## Al1 Ti1 (P$\bar{6}$m2)
SCAN results
ΔE$_f$: -0.30 eV atom⁻¹
experiment: Al1 Ti1 (P4/mmm): formation enthalpy = -72.81 kJ/mol, or -0.3773 eV/atom

## Ga3 In1 Sb4 (P$\bar{4}$3m)
GGA-PBEsol results
remark: doubtful; without LO-TO splitting
highest-frequency Γ mode without LO–TO splitting: 199 cm-1